Calculated properties

1. NbAs2 (C2/m), +0.5% biaxial strain in the (001) plane: optPBE-vdW (remark: without LO-TO splitting) highest phonon wavenumber at q = 0 (without LO–TO splitting) 272 cm-1; vs experimental value: unstrained NbAs2 (monoclinic, C2/m): highest zone-centre phonon 300 cm⁻¹ (single crystal, 10 K, polarized Raman scattering)